First-principles data

Calculations on the Ru_i^{0} defect in Zr4Ru2N in Fd-3m (28-atom cell, chemical potentials of the pure elements) with PW91 (remark: doubtful: it includes the strain energy of another functional's geometry) yield an E_form of 4.91 eV.
Calculations on the (11-20) surface of InAlN2 in P3m1 (9.9 Å film) with PET-MAD-S 1.6+D3(BJ) (machine-learned potential) yield a γ_surf of 1.73 J m⁻².
Calculations on the V_In^{0} defect (site 3 of 4) in In4TeSe2S in P3m1 (32-site supercell) with PBE+D3(BJ) yield an average outward movement of the atoms coordinating the defect site of -0.723 angstrom and a maximum host-atom displacement Δr_max of 1.152 angstrom.
With GGA-PBEsol, we obtain for Ti2TaPd3SiGe2 in Pm a formation energy of -0.70 eV/atom.
With GGA-PBEsol, we obtain for MnP-type PtGe (remark: doubtful: it includes the strain energy of another functional's geometry) a formation energy of -0.50 eV/atom. In the lab, PtGe (Pnma) shows a formation enthalpy of -90.79 kJ/mol (direct synthesis calorimetry).
Calculations on the (001) CeFeNiSi surface in Cmcm (8.0-Å-thick slab) with GGA-PBE (remark: doubtful) yield an average DOS within approximately ±0.2 eV of the Fermi level of 1.459 states/eV per atom, a spin polarization ratio near the Fermi energy of -41.58 % and a largest on-site spin moment of 1.206 μ_B.
Calculations on the Mo_Ta defect (site 1 of 2) in YScTa2O8 in P2 (on 1 of 4 sublattice sites) with GGA-PBEsol yield a net magnetic moment of the simulation cell (spin only) of 1 μ_B and a largest on-site spin moment of 0.757 μ_B.
Calculations on the Cl_N defect (site 5 of 7) in Hf2ZrTi4N7 in I4mm (14.3% Cl substitution) with GGA-PBEsol yield a lattice parameter a of 3.084 angstrom, a cell parameter along the c axis of 34.38 angstrom, an average bond length at the dopant site (6 nearest neighbors) of 2.758 angstrom and a volumetric strain based on volume per atom of 12.52 %.
Calculations on the Sb_Te^{0} defect (site 4 of 5) in Sb6Se4Te5 in P1 (30-site supercell) with PBE+D3(BJ) yield an average outward movement of the atoms coordinating the defect site of -0.106 angstrom and a maximum host-atom displacement Δr_max of 0.144 angstrom.
Calculations on the (010) surface of MnP-type PdSi in Pnma (5.2 Å film) with GGA-PBEsol yield a γ_surf of 1.54 J m⁻².
Calculations on FeCo2Ni3 in P4mm with AM05 yield an average DOS within approximately ±0.2 eV of the Fermi level of 1.102 states/eV per atom, a spin polarization ratio near the Fermi energy of -65.75 % and a largest on-site spin moment of 2.483 μ_B.
With HSE06@PBE, we obtain for the (11-20) Li2TaNbO6 surface in R-3 (7.7-Å-thick slab) a conduction band minimum below the vacuum level of 3.40 eV.
Calculations on the (10-10) PbCdSSe surface in P63mc (3.6-Å-thick slab) with GGA-PBE yield a γ_surf of 0.22 J m⁻².
Calculations on SnPb2SiGe4 in Amm2 with DFT-LDA yield a calculated Eg of 0.00 eV.
Calculations on the (001) SnC surface in Fm-3m (9.5-Å-thick slab) with PBE+SOC (remark: doubtful) yield an average DOS within approximately ±0.2 eV of the Fermi level of 0.425 states/eV per atom.
Calculations on the (100) surface of Y2BiO2 in I4/mmm (3.9 Å film) with GGA-PBE yield a γ_surf of 0.79 J m⁻².